Computed values

CrAsO$_3$ [Pnma, No. 62] by DFT (PBE) → largest atomic moment 2.35 μB, magnetisation 0.00 T, lead of parallel spins over the best other order -10 meV per magnetic atom
double perovskite Ba2MnMoO6 [Fm-3m] by r2SCAN+U+rVV10 → largest atomic moment 4.19 μB, magnetisation 0.00 T, lead of parallel spins over the best other order -13 meV per magnetic atom [measured: ordered moment = 4.04 μB (cubic rock-salt-ordered double perovskite, powder, for Mn, neutron diffraction)]
Ag$_2$FeSnS$_4$ [Pm, No. 6] by r2SCAN+rVV10 → largest atomic moment 3.41 μB, magnetisation 0.00 T, lead of parallel spins over the best other order -408 meV per magnetic atom
MnV$_2$O$_6$ [C222, No. 21] by r2SCAN meta-GGA → largest atomic moment 3.79 μB, magnetisation 0.00 T, lead of parallel spins over the best other order -6 meV per magnetic atom
Sr$_3$LaFe$_4$O$_{12}$ [R-3c, No. 167] by r2SCAN+U → largest atomic moment 3.63 μB, magnetisation 0.85 T, size of the spin polarisation at Fermi level 100 %, lead of parallel spins over the best other order 59 meV per magnetic atom
Rb$_3$FeO$_3$ [C2/m, No. 12] by r2SCAN+rVV10 → largest atomic moment 3.51 μB, magnetisation 0.00 T, lead of parallel spins over the best other order -91 meV per magnetic atom
Li3MnN2 [I-42d] by r2SCAN meta-GGA → largest atomic moment 2.97 μB, magnetisation 0.00 T, lead of parallel spins over the best other order -68 meV per magnetic atom
LiCr2Cl6 [C2] by r2SCAN+U → largest atomic moment 3.42 μB, magnetisation 0.45 T, lead of parallel spins over the best other order 12 meV per magnetic atom
FeVMoO7 [R-3] by r2SCAN+U → largest atomic moment 4.04 μB, magnetisation 0.00 T, lead of parallel spins over the best other order -4 meV per magnetic atom [measured: FeVMoO7 (P-1): ordered moment = 4 μB (for Fe, at 4 K, by neutron diffraction)]
GdRu$_3$B$_2$ [P6/mmm, No. 191] by r2SCAN meta-GGA → largest atomic moment 7.12 μB, magnetisation 0.96 T, size of the spin polarisation at Fermi level 18 %, lead of parallel spins over the best other order 17 meV per magnetic atom
UY2Te6 [Immm] by DFT (PBE) → largest atomic moment 2.57 μB, magnetisation 0.00 T, size of the spin polarisation at Fermi level 0.0 %, lead of parallel spins over the best other order -2 meV per magnetic atom
NiCoO(CN$_2$) [Pmn2$_1$, No. 31] by r2SCAN meta-GGA → largest atomic moment 2.42 μB, magnetisation 0.00 T, lead of parallel spins over the best other order -109 meV per magnetic atom